Computed values

We ran DFT (PBEsol) on nickel incorporated on the zinc sublattice (site 1 of 2) in Mg1 O4 Zn3 (I-42m) (1/12 substitution) and found that its calculated widest gap near the Fermi level is 0.375 eV and its calculated gap between filled and empty levels is 0.000 eV. When Mg0.25Zn0.75O (alloy, wurtzite, P63mc) is measured, the band gap is 3.8 eV (film, 300 K, optical absorption).
When bromine incorporated on the iodine sublattice in antimony selenoiodide (Pnma) (1/8 substitution) is calculated with HSE06@PBE, the calculated widest gap near the Fermi level is 1.919 eV and the calculated gap between filled and empty levels is 1.919 eV. Experiment gives undoped SbSeI (Pnma) a band gap of 1.7 eV.
We ran r2SCAN meta-GGA on KNbO3 (P4mm) and found that its calculated widest gap near the Fermi level is 2.002 eV and its calculated gap between filled and empty levels is 2.002 eV.
When a neutral silicon-site vacancy (site 11 of 11) in Si11 Sn1 (Cm) (36-site supercell) is calculated with HSE06@PBE, the calculated widest gap near the Fermi level is 0.758 eV and the calculated gap between filled and empty levels is 0.758 eV.
We ran r²SCANh on O8 Ti3 Zr1 (Pm) and found that its calculated widest gap near the Fermi level is 4.259 eV and its calculated gap between filled and empty levels is 4.259 eV.
When scheelite-type calcium selenate is calculated with HSE06@PBE, the calculated widest gap near the Fermi level is 5.800 eV and the calculated gap between filled and empty levels is 5.800 eV.
We ran DFT (PBEsol) on phosphorus incorporated on the arsenic sublattice in rhombohedral sodium hexafluoroarsenate (1/4 substitution) and found that its calculated widest gap near the Fermi level is 5.089 eV and its calculated gap between filled and empty levels is 5.089 eV.
We ran r2SCAN meta-GGA on N6 Sc5 Y1 (C2/m) and found that its calculated widest gap near the Fermi level is 0.390 eV and its calculated gap between filled and empty levels is 0.390 eV.
We ran DFT-LDA on P substituting for O (next to 3 Al) in In2GaAlO6 (P-6m2) (1 in 18) and found that its calculated widest gap near the Fermi level is 0.437 eV and its calculated gap between filled and empty levels is 0.000 eV.
When Ge1 N4 Si2 (Pm) is calculated with LAK, the calculated widest gap near the Fermi level is 4.563 eV and the calculated gap between filled and empty levels is 4.563 eV.
We ran TPSS on vacancy-ordered double perovskite cesium platinum iodide and found that its calculated widest gap near the Fermi level is 1.558 eV and its calculated gap between filled and empty levels is 0.684 eV. Measurements on it find an optical gap of 1.3 eV (powder, UV-vis-NIR with integrating sphere).
When Cl3 La2 N1 (Ibam) is calculated with PBEsol+D3, the calculated widest gap near the Fermi level is 3.328 eV and the calculated gap between filled and empty levels is 3.328 eV.